{"compound": "W2TeO9", "space_group": "Cmmm", "system": "-3.6% uniaxial strain along [100]", "method": "PET-OMat-S (machine-learned potential)", "volume [Å³ per atom]": 15.0}
{"compound": "monoclinic NiTiHf₂Si₄", "space_group": "Pm", "system": "+5.4% [100]/[010] shear strain", "method": "r2SCAN", "density of states within about 0.2 eV of the Fermi level [states/eV per atom]": 0.519, "energy relative to the unstrained cell [meV/atom]": 12.51, "shear stress [GPa]": 4.719}
{"compound": "monoclinic Mn₃Zn₂O₈", "space_group": "C2/m", "method": "WC", "largest spin moment on one atom [μB]": 2.728}
{"compound": "AuZnGaAs2", "space_group": "P2/m", "method": "PET-MAD-S 1.6 (machine-learned potential)", "remark": "doubtful: it relaxed to a cell whose proportions differ from the given one's by over 8%; without LO-TO splitting", "highest zone-center phonon [cm⁻¹]": 185}
{"compound": "tetragonal AlCuNiCo", "space_group": "I4̄m2", "method": "PW91", "density of states within about 0.2 eV of the Fermi level [states/eV per atom]": 1.190, "mean Fermi velocity [10⁵ m/s]": 1.862, "spin polarisation near the Fermi level [%]": -63.00, "largest spin moment on one atom [μB]": 0.706}
{"compound": "Mo2Re2S5Se3", "space_group": "Pm", "system": "+0.8% uniaxial strain along [010]", "method": "PBE+D3(BJ)", "volume [Å³ per atom]": 18.0}
{"compound": "GaBAsSb", "space_group": "R3m", "system": "at 1 GPa", "method": "PET-OMat-S (machine-learned potential)", "volume [Å³ per atom]": 20.2}
{"compound": "ordered Sn₀.₅Ge₀.₅Te₂", "system": "2D form", "method": "LDA", "work function [eV]": 5.33}
{"compound": "trigonal Ga₅InP₃As₃", "space_group": "P3m1", "system": "under 3 GPa pressure", "method": "PBEsol", "electron effective mass [electron masses]": 0.05}
{"compound": "rhombohedral ordered Hg₀.₂Zn₀.₈S", "space_group": "R3m", "system": "+3.6% [0001]/[112̄0] shear strain", "method": "PBEsol", "electron effective mass [electron masses]": 0.13}
{"compound": "SnHfO2S", "space_group": "P4/mmm", "method": "SevenNet-0 (machine-learned potential)", "lowest optical phonon at the zone centre (negative if imaginary) [cm⁻¹]": -122.6}
{"compound": "AuFeOS", "space_group": "Cmme", "method": "PBE", "formation energy [eV per atom]": -0.18}
{"compound": "alpha-BeCl₂", "method": "r2SCAN+D3(BJ)", "remark": "without LO-TO splitting", "highest zone-center phonon [cm⁻¹]": 693}
{"compound": "rhombohedral ordered GaP₀.₂₅As₀.₇₅", "space_group": "R3m", "system": "uniaxial strain ∥ [0001]: -3%", "method": "PBE", "energy relative to the unstrained cell [meV/atom]": 8.696, "uniaxial stress, positive in tension [GPa]": -3.938}
{"compound": "monoclinic Zr₂HfO₆", "space_group": "C2", "system": "at the lattice parameters of HfTi₂O₆", "method": "PBEsol", "remark": "without LO-TO splitting", "highest zone-center phonon [cm⁻¹]": 905}
{"compound": "hexagonal SiC", "space_group": "P6̄m2", "system": "ε_biax = +1.2% in the (0001) plane", "method": "GFN1-xTB (tight binding)", "energy relative to the unstrained cell [meV/atom]": 8.438, "mean in-plane stress, positive in tension [GPa]": 6.854}
{"compound": "willemite-II Si₃N₄", "method": "PBE+D3", "mean electronic relative permittivity": 4.659, "experiment": "Si3N4 (P63/m): electronic permittivity = 4"}
{"compound": "YAlO3", "space_group": "I4/mcm", "system": "at 2 GPa", "method": "PBEsol", "volume [Å³ per atom]": 9.9, "experiment": "YAlO3 (P63/mmc) at ambient pressure: volume = 12.34 Å³/atom (diffraction)"}
{"compound": "ferroelectric SnPS₃", "method": "vdW-DF2", "remark": "doubtful: it includes the strain energy of another functional's geometry", "formation energy [eV per atom]": -0.54}
{"compound": "cubic Al₃YN₄", "space_group": "P4̄3m", "system": "under 4 GPa pressure", "method": "r2SCAN", "volume [Å³ per atom]": 11.9}
{"compound": "cubic Ru₃Ta", "space_group": "Pm3̄m", "method": "PET-OMat-S (machine-learned potential)", "longitudinal speed of sound in a polycrystal [km/s]": 5.487, "transverse speed of sound in a polycrystal [km/s]": 2.895, "elastic Debye temperature [K]": 392.6}
{"compound": "rhombohedral AlFe₃O₆", "space_group": "R3", "system": "uniaxial strain ∥ [0001]: +0.8%", "method": "PBE", "remark": "doubtful", "electron effective mass [electron masses]": 4.18}
{"compound": "anatase TiO₂", "system": "C2/c starting geometry", "method": "LDA", "formation energy [eV per atom]": -3.40, "experiment": "formation enthalpy = -939.7 kJ/mol, or -3.246 eV/atom (anatase, 298 K)"}
{"compound": "orthorhombic ZrHf₂CN₂", "space_group": "Imm2", "method": "LDA", "volume [Å³ per atom]": 11.6}